Tl3AgTe2 (P21/c): theory against experiment

Formation energy. Calculations give -0.293 eV/atom with r2SCAN+rVV10, -0.316 eV/atom with DFT (r2SCAN), -0.207 eV/atom with DFT (PBEsol), -0.319 eV/atom with hybrid DFT (HSE06) and -0.281 eV/atom with PET-OMat-S (machine-learned potential). Experiment gives -149.1 kJ/mol, or -0.2576 eV/atom (formation enthalpy, 298 K, EMF) and -147.3 kJ/mol, or -0.2544 eV/atom (formation enthalpy, 298 K, EMF).

Volume. Calculations give 29.63 Å³/atom with DFT (PBEsol), 30.56 Å³/atom with r2SCAN+rVV10 and 29.63 Å³/atom with PET-OMAD-S (machine-learned potential). Measurements give 30.15 Å³/atom (diffraction).